DFT results

[PBEsol] HfS2, sheet, +4% uniaxial strain along a shortest lattice vector: electron affinity = 5.12 eV
[PBE] β-Pt2Si: volume = 14.9 Å³/atom [experiment: Pt2Si (I4/mmm): volume 15.49 Å³/atom (diffraction)]
[PET-OMAD-S (machine-learned potential)] TaNbN2 (P-3m1), +1.2% biaxial strain in the (0001) plane: volume = 10.6 Å³/atom
[PBE] full-Heusler FeCo2In, +1% uniaxial strain along [111] (remark: doubtful): density of states within about 0.2 eV of the Fermi level = 0.350 states/eV per atom, spin polarisation near the Fermi level = 17.18 %
[r2SCAN+SOC] double perovskite Ba2CaTeO6, at 6 GPa (remark: doubtful): hole mass (harmonic mean over directions) = 1.542 m_e
[PBEsol] HfTi2Nb3N6 (C2/m), -2% uniaxial strain along [001]: lattice constant a = 13.41 Å, lattice constant b = 3.096 Å, lattice constant c = 6.054 Å, density = 8.637 g/cm³, mean distance to the nearest neighbour = 2.131 Å, shortest distance from Nb to its first shell of neighbours = 2.148 Å
[PET-OMAD-S (machine-learned potential)] Sc4InGaN6 (Pm): formation energy = -1.36 eV/atom
[PBEsol] Sr2NCl (R-3m), -1% biaxial strain in the (0001) plane: lowest optical phonon at the zone centre (negative if imaginary) = 110.4 cm⁻¹, mean electronic relative permittivity = 4.846, long-wavelength refractive index (mean over directions) = 2.201
[rigid-ion Morse (force field)] ZrTi3O8 (P2/m), -1.5% biaxial strain in the (100) plane: energy relative to the unstrained cell = 5.944 meV/atom, mean in-plane stress, positive in tension = -5.826 GPa
[PBEsol] Re2AlB2 (Cmmm): formation energy = -0.24 eV/atom
[PBEsol] GaAlPAs (P3m1) (remark: doubtful): mean electronic relative permittivity = 10.45, long-wavelength refractive index (mean over directions) = 3.233
[PBEsol] Pb4Cd2Se4TeS (Amm2) (remark: doubtful): density of states within about 0.4 eV of the Fermi level = 0.065 states/eV per atom
[PBEsol] Ni2Cu3 (C2/m), -0.75% biaxial strain in the (100) plane: volume = 10.8 Å³/atom
[PBEsol] MgO (F-43m): density = 2.801 g/cm³, mean distance to the nearest neighbour = 1.980 Å, lattice constant a = 4.572 Å, mean distance from the Mg site to its 4 nearest neighbours = 1.980 Å [experiment: MgO (periclase, Fm-3m): density 3.58 g/cm³ (298 K)]
[MACE-MPA-0 (machine-learned potential)] GaAlP2 (P3m1): shear modulus (Hill average) = 43.67 GPa, Young's modulus (Hill average) = 112.3 GPa, elastic constant C11 = 147.2 GPa, elastic constant C12 = 64.49 GPa, elastic constant C13 = 44.57 GPa, elastic constant C33 = 186.1 GPa
[PBE] NaBiF2Br2 (P4mm): volume = 20.2 Å³/atom
[PBE] delta-Al3Ni2: volume = 13.9 Å³/atom
[rev-vdW-DF2] V2SeTe3 (P3m1), on the lattice of Mo2SeTe3: density of states within about 0.2 eV of the Fermi level = 0.517 states/eV per atom, spin polarisation near the Fermi level = -23.20 %, largest spin moment on one atom = 0.832 μB
[PBE] Ba2PbSnO6 (P4/mmm) (remark: doubtful): density of states within about 0.2 eV of the Fermi level = 0.056 states/eV per atom
[PBE] alpha-Si3N4, +3% shear strain between [11-20] and [0001]: mean distance to the nearest neighbour = 1.739 Å, shortest distance from Si to its first shell of neighbours = 1.729 Å, longest distance from Si to its first shell of neighbours = 1.766 Å
[LDA] Ni3Cu4 (I4/mmm), at 16 GPa: magnetic moment = 0.09 μB/atom
[PBEsol] half-Heusler MgCuBi, +0.75% biaxial strain in the (110) plane: density of states within about 0.2 eV of the Fermi level = 0.199 states/eV per atom, mean Fermi velocity = 7.645 10⁵ m/s, energy relative to the unstrained cell = 0.808 meV/atom, mean in-plane stress, positive in tension = 0.829 GPa
[PBEsol] ZrPt2NiGe4 (Pm), +2% uniaxial strain along [010]: longest distance from Pt to its first shell of neighbours = 3.085 Å, mean transverse strain = -0.723 %
[PW91] Ta3Co8Al (R3m), at 15 GPa: computed band gap = 0.00 eV
[EAM (force field)] NiCu7 (C2/m), +2.4% biaxial strain in the (001) plane: energy relative to the unstrained cell = 10.97 meV/atom, mean in-plane stress, positive in tension = 6.025 GPa
[PET-OMat-S (machine-learned potential)] NaLiCl2 (P4/mmm): elastic constant C44 = 16.58 GPa, Poisson's ratio (Hill average) = 0.246, longitudinal speed of sound in a polycrystal = 4.921 km/s, transverse speed of sound in a polycrystal = 2.855 km/s, elastic Debye temperature = 345.2 K
[PW91] ZrVSiGe (Pmm2): density of states within about 0.2 eV of the Fermi level = 0.853 states/eV per atom, mean Fermi velocity = 3.056 10⁵ m/s
[rSCAN] ZrSiC2 (R3m), +0.8% uniaxial strain along [0001]: hole mass (harmonic mean over directions) = 0.773 m_e
[r2SCAN] Pb3In2O6 (I4/mmm): lowest optical phonon at the zone centre (negative if imaginary) = -138.1 cm⁻¹
[PET-OMAD-S (machine-learned potential)] LuZr (Cm), -0.8% uniaxial strain along [010]: energy relative to the unstrained cell = 0.389 meV/atom, uniaxial stress, positive in tension = -0.668 GPa
[HSE06@PBE] WMo3S8 (Cm), -1% uniaxial strain along [010]: computed band gap = 1.31 eV
[PBEsol] CsGaTe2 (C2/c), -3% biaxial strain in the (010) plane, other dimensions held: mean distance to the nearest neighbour = 2.870 Å, shortest distance from Ga to its first shell of neighbours = 2.590 Å, longest distance from Ga to its first shell of neighbours = 2.626 Å